DFT results

[HSE06] Pd₂Ta(010) (Immm), 3.8 Å slab: DOS within ~0.2 eV of EF = 0.608 states/eV per atom
[GGA-PBEsol] Co2CuAgAl4 (C222): ΔEf = -0.33 eV/atom
[mBEEF] AlGa₄In₃Sb₈ (Cm), neutral Ga monovacancy (site 1 of 4), 48 atoms per supercell (remark: doubtful): net spin magnetization integrated over the cell = 1.022 μ_B, max. atomic spin moment ms = 0.142 μ_B
[r²SCAN+rVV10] SnSiO4 (Cmmm), (010) surface, 12.9 Å film: electron affinity χ = 5.44 eV
[HSE06] Sn₂AgNi₃Sb(010) (Cm), 10.3 Å slab (remark: doubtful: it includes the strain energy of another functional's geometry): E_surf = 1.01 J/m^2
[MACE-MPA-0 (machine-learned potential)] PdLa₂O₂ (I4/mmm): B0 = 74 GPa
[GGA-PBEsol] GdSi (Pnma), (010) surface, 3.8 Å film (remark: doubtful: the gap is so narrow that the bands may be crossed or inverted): computed energy band gap = 0.02 eV
[HSE06] NiIr₃, (100) slab, approx. thickness 8 Å, Pt instead of the outermost Ir: computed energy band gap = 0.00 eV
[r²SCAN] Nb6FeSn (Pm-3), Co substituting for Fe, 1 in 4 (remark: doubtful): energy of substitution = -1.89 eV
[PET-MAD-S 1.6 (machine-learned potential)] K₅H₄F(100) (Immm), 5.9 Å slab: E_surf = 0.40 J/m^2
[sX-LDA] Zn₄SiGeSe₈ (I-4): computed energy band gap = 1.38 eV
[r²SCAN+rVV10] AuLa₂ (Pnma), Ag substitutional on Au, 1 out of 8: energy of substitution = 1.35 eV
[r²SCAN] Zn₉Zr₂Y (C2/m), Hf substitutional on Zr, 1 out of 6: DOS within ~0.4 eV of EF = 0.619 states/eV per atom
[r²SCAN+SOC] In₃Rh₂Ir(010) (Cmmm), 19.7 Å slab: DOS within ~0.2 eV of EF = 0.424 states/eV per atom
[r²SCAN] Co₂NbTaP₂ (Pmn2₁): ΔEf = -0.84 eV/atom
[GGA-PBEsol] RhNaRb₂F₆(110) (Fm-3m), 6.0 Å slab: E_surf = 0.44 J/m^2
[HSE06] Ga2AlN3 (Pm), Mg substituting for Al (site 2 of 2), 1 in 8 (remark: doubtful: it includes the strain energy of another functional's geometry): energy of substitution = 3.93 eV
[PET-OMAD-S (machine-learned potential)] PdPtSi(010) (Amm2), 14.9 Å slab (remark: doubtful: the cells may differ in a second way, such as a distortion that only some of them made, so their differences needn't come from the stated change): E_surf = 2.01 J/m^2
[r²SCAN] CoNi3 (P-6m2), neutral Ni-on-Co antisite, 36-atom cell, Ni-rich: defect formation enthalpy ΔHf = 0.23 eV
[HSE06+D3] Lu₅SbTeO₁₂ (P1): avg. distance from Lu to its 3 NNs = 2.208 Å
[LMBJ] stishovite (silicon(IV) oxide), Na substitutional on Si, Na doping level: 12.5%: computed largest eigenvalue gap in the neighborhood of the Fermi level = 4.028 eV, computed ε(lowest unoccupied) − ε(highest occupied) = 0.000 eV [experiment: undoped SiO2 (P42/mnm): optical gap = 8.75 eV (single crystal, 290 K, optical absorption threshold)]
[HSE06] Zn₃Ni₂Ti₂ (R-3m), Mn substitutional on Ni, 1 out of 8: DOS within ~0.4 eV of EF = 0.393 states/eV per atom
[GGA-PBEsol] BaVS3 (C2221), (110) surface, 22.9 Å film: DOS within ~0.2 eV of EF = 0.621 states/eV per atom, degree of spin polarisation around EF = 73.16 %, max. atomic spin moment ms = 0.633 μ_B
[r²SCAN] CuAgMg₄ (I422): DOS within ~0.2 eV of EF = 0.311 states/eV per atom